Simulation summary

Q: What does PBEsol+D3 give for GaAl3N4 (P-43m) (at 16 GPa)?
A: The V/N is 10 Å3/atom.

In experiments on InP (F-43m), the band gap is 1.35 eV (sphalerite, at Γ).
Task: estimate the GW (G0W0@PBE) result for cubic indium monophosphide (F-43m).
Answer: computed minimum direct band gap 1.199 eV

In the lab, HfZrSi2O8 (alloy, I41/amd) shows a highest zone-centre phonon of 1014 cm⁻¹ (Raman spectroscopy).
Q: What does PET-OMat-S (machine-learned potential) give for HfZrSi2O8 (Pmmm) (remark: without LO-TO splitting)?
A: The highest phonon wavenumber at q = 0 (without LO–TO splitting) is 919 1/cm.

Task: estimate the HSEsol result for TiSiO4 (titanium orthosilicate) (C2).
Answer: computed VBM–CBM gap 5.4 eV